- VNbCN (space group P4/mmm), -1.2% biaxial strain in the (001) plane: PET-OMAD-S (machine-learned potential) volume 9.6 Å³/atom
- orthorhombic dimolybdenum carbide, +2% equibiaxial strain in (001): MACE-MPA-0 (machine-learned potential) volume 12.6 Å³/atom
- K3Sb (space group P63/mmc), -1% biaxial strain in the (0001) plane: SevenNet-l3i5 (machine-learned potential) volume 43.2 Å³/atom; vs experiment: unstrained K3Sb (P63/mmc): volume 42.02 Å³/atom (diffraction)
- TiSnSr2O6 (space group No. 123), starting from the P4/mmm structure: SevenNet-l3i5 (machine-learned potential) volume 13.1 Å³/atom
- Sc2CaSi2O8 (space group No. 165): PBE volume 14.9 Å³/atom
- SbGaP2 (space group No. 156): MACE-MPA-0 (machine-learned potential) volume 26.4 Å³/atom
- ScSi2NbO8 (space group I-4m2), +3.6% biaxial strain in the (001) plane: PBE volume 11.2 Å³/atom
- Cu3Co3V2 (space group No. 12): PBE volume 11.6 Å³/atom